compound; space group; system; theory; remark; result; measured
HfSn2O6; P-31m, no. 162; uniaxially strained by +2.4% along [0001]; HSE06; without LO-TO splitting; top zone-centre optical mode 725 cm⁻¹; -
Mg2Zr2Li; I4/mmm, no. 139; -; HSE12; doubtful: it relaxed to a cell whose proportions differ from the given one's by over 8%; bulk modulus B_0 59 GPa; -
La2InFeO6; R-3, no. 148; -; CAM-B3LYP; not the ground state; "elastic stiffness coefficient c11 176.8 GPa; elastic stiffness coefficient c12 258.3 GPa; elastic stiffness coefficient c13 99.52 GPa; elastic stiffness coefficient c33 254.8 GPa; elastic stiffness coefficient c44 -58.46 GPa; largest atomic spin magnetic moment 4.179 Bohr magnetons"; -
Ga3AlP2As2; Fmm2, no. 42; +1.8% [010]/[001] shear strain; LDA; -; "energy relative to the unstrained structure 1.289 meV per atom; τ_shear 1.083 GPa"; -
YLu3Zr2P6; Amm2, no. 38; (010) in-plane biaxial strain of -0.75%; HSE06; -; calculated VBM–CBM gap 0.00 eV; -
GaIn3N3As; P3m1; -; PET-OMAD-S (machine-learned potential); -; formation enthalpy 0.02 eV per atom; -
TiMoSSe3; P3m1, no. 156; -; rVV10; -; "elastic stiffness coefficient c33 50.18 GPa; elastic stiffness coefficient c44 7.74 GPa; Poisson's ratio (Voigt–Reuss–Hill average) 0.291"; -
Zr3CuAu2Ga3Sn3; P-1, no. 2; -; r²SCAN; -; formation enthalpy -0.40 eV per atom; -
MgTiIrGa; F-43m; -; PBEsol; -; volume 14.7 A^3/atom; -
Ga2AlP2As; Cm, no. 8; uniaxially strained by +1.6% along [100]; GFN1-xTB (tight binding); -; volume 22.6 A^3/atom; -
hexagonal GaTe; P63/mmc, no. 194; uniaxially strained by -2.4% along [1-100]; HSE06+D3; -; volume 30.6 A^3/atom; unstrained GaTe (C2/m): volume = 29.94 Å³/atom (diffraction)
Ti3MoW2Ge2Si; Amm2, no. 38; -; PBEsol; -; formation enthalpy -0.49 eV per atom; -
YCu2GeSi; I4mm, no. 107; -; HSE12s; -; DOS within ~0.2 eV of E_F 0.167 states/eV per atom; -
CaCd2In; Fm-3m, no. 225; -; PBEsol; -; Poisson's ratio (Voigt–Reuss–Hill average) 0.368; -
SrAg2Ga; R-3m, no. 166; -; r2SCAN+D3(BJ)-ATM; -; volume 24.0 A^3/atom; -
gamma-Si3N4; Fd-3m, no. 227; +5.4% [001]/[110] shear strain; LDA; -; "energy relative to the unstrained structure 25.46 meV per atom; τ_shear 18.43 GPa"; -
Zn7S3SeTe3; R3m, no. 160; -; r2SCAN+D4; -; calculated VBM–CBM gap 0.78 eV; -
Cu6Al2B; Fm-3m, no. 225; -; PET-MAD-S 1.6 (machine-learned potential); -; bulk modulus B_0 139 GPa; -
Sc3CuRh2Ga3; P-62m, no. 189; -; PBEsol; -; calculated VBM–CBM gap 0.00 eV; -
Ir3In2Al; P4/mmm, no. 123; ε_biax = +3.6% in the (001) plane, all other strains zero; PBEsol; without LO-TO splitting; top zone-centre optical mode 319 cm⁻¹; -
Ga4PAs3; I-42m, no. 121; -; r²SCAN; -; "elastic stiffness coefficient c33 122.5 GPa; elastic stiffness coefficient c44 63.38 GPa; Poisson's ratio (Voigt–Reuss–Hill average) 0.231; empirical-model Hv 7.556 GPa; polycrystalline P-wave velocity 5.335 km/s; v_t (polycrystal) 3.156 km/s"; -
CdHg3F8; Pm, no. 6; -; LDA; doubtful: it includes the strain energy of another functional's geometry; excess enthalpy over a mechanical mixture of Pnma HgF2 and Pnma CdF2 1.668 meV per atom; -
ZnO; F-43m, no. 216; uniaxially strained by +1.2% along [001]; HSE06; without LO-TO splitting; top zone-centre optical mode 392 cm⁻¹; unstrained ZnO (P63mc): highest zone-centre phonon = 551.7 cm⁻¹ (single crystal, 10 K, inelastic neutron scattering)
TaTiMo10; C2/m; -; HSE06; -; "DOS within ~0.4 eV of E_F 0.379 states/eV per atom; largest normal-mode wavenumber at the simulation cell's Brillouin-zone center 294.7 cm⁻¹"; -